DFT results

## LaB6 (lanthanum hexaboride) [Pm-3m]
BLYP results
unit-cell edge length a: 4.187 angstrom
experimental value: a = 4.153 Å (cubic, CsCl type)

## rhombohedral antimony(III) telluride [R-3m]
r2SCAN+rVV10 results
sound velocity, longitudinal: 3.02 km/s
speed of sound (shear): 1.79 km/s
Debye characteristic temperature: 177 K
experimental value: longitudinal speed of sound = 2900 m/s, or 2.9 km/s (bulk reference value), transverse speed of sound = 1.75 km/s (polycrystal, 300 K, resonant ultrasound), Debye temperature = 162 K

## Hg7InS6Cl5 [P-1]
HSEsol results
unit-cell edge length a: 7.380 angstrom
b-axis lattice constant: 10.555 angstrom
length of lattice vector c: 13.760 angstrom
unit cell angle ∠(b, c): 109.49 degrees
angle between the a and c axes: 105.38 degrees
unit cell angle ∠(a, b): 93.31 degrees

## GdIn3 [Pm-3m]
r2SCAN0 results
V/N: 24.8 Å3/atom

## phenakite (beryllium silicate)
MS2 results
G_iso: 102 GPa
aggregate Young's modulus: 260 GPa
isotropic Poisson's ratio: 0.272
elastic stiffness coefficient c11: 332 GPa
elastic stiffness coefficient c12: 140 GPa
elastic stiffness coefficient c13: 91.4 GPa
experimental value: shear modulus = 98.9 GPa (isotropic average of measured elastic constants), C11 = 341.9 GPa, C12 = 148 GPa, C13 = 136 GPa (phenacite, single crystal, 298 K)

## KPb2Cl5 (potassium lead chloride) [P21/c]
r2SCAN+D3 results
remark: it relaxed far from the starting structure
highest Γ-point phonon frequency including LO-TO splitting: 231 cm-1

## InSb2S4Cl [C2/m]
HSE06 hybrid DFT results
enthalpy of formation: -0.51 eV atom⁻¹

## Mg10Si3O14(OH)4 [Pnn2]
r2SCAN+D4 results
V/N: 8.8 Å3/atom
experimental value: volume = 8.94 Å³/atom (diffraction)